DFT results

When trigonal Ta2VSnSe8 (P3m1, #156) (ε_[11-20] = -1%, uniaxial) is calculated with BEEF-vdW, the magnetic moment is 0.09 μB/atom. We ran OFR2 on tetragonal MnCu4Hg5 (P4/mmm, #123) and found that its magnetic moment is 0.41 μB/atom. When Zr2CrWTa4C8 (P-1) (-3% biaxial strain in the (001) plane) is calculated with OFR2, the magnetic moment is 0.11 μB/atom. We ran TASK on tetragonal Rh2CoAl2 (I4/mmm, #139) and found that its magnetic moment is 0.55 μB/atom. We ran SCAN on VMnFe4 (F-43m) (remark: doubtful) and found that its magnetic moment is 1.91 μB/atom. Experimentally, NaCrTe2 (P-3m1) has a saturation moment per atom of 0.65 μB (single crystal, in a saturating field, 2 K, SQUID magnetometry). When trigonal NaCrTe2 (P-3m1, #164) is calculated with MGGAC, the magnetic moment is 0.75 μB/atom. We ran PBEsol+SOC on VOF (P41212) and found that its magnetic moment is 0.67 μB/atom. When trigonal Co3CuAl2 (P3m1, #156) (pressure: 3 GPa) is calculated with PBEsol (remark: doubtful), the magnetic moment is 0.58 μB/atom.